* orthorhombic GeSe: r2SCAN computed energy gap 0.8 eV; vs observed: band gap = 1.1 eV (orthorhombic, indirect)
* AsBi₄ITe₄ in C2/m, monoclinic, (0 1 0) surface, thickness t = 4.3 Å: LDA computed energy gap 0.7 eV
* SnGe2CSi8 in P1: PBEsol computed energy gap 0.0 eV
* In3P2As in P3m1, (11-20) surface, 6.2 Å film: HSE06@PBE computed energy gap 1.0 eV
* NaKHCl in I-4m2: HSE06 computed energy gap 4.8 eV
* S₄SnZr in P2/m, monoclinic, two-dimensional structure, layer count 1: revTPSS computed energy gap 0.3 eV
* BiITe in P3m1, trigonal, two-dimensional structure, 2-layer: r2SCAN+SOC computed energy gap 0.5 eV; vs observed: bulk BiITe (trigonal polar layered, P3m1): band gap = 0.36 eV (optical spectroscopy)
* CuRh in P-6m2, hexagonal: PBE computed energy gap 0.0 eV
* ZrTa2C3 in Pmmn, (010) surface, 6.8 Å film: PBE computed energy gap 0.0 eV
* SrSbSe3 in R-3, sheet, 2 layers: HSE06@PBE computed energy gap 2.0 eV
* MgS₂Zn in Pmc2₁, orthorhombic: PBE+D3 computed energy gap 2.6 eV
* Cs2FI in P4/mbm, (100) surface, 4.4 Å film: HSE06 computed energy gap 3.3 eV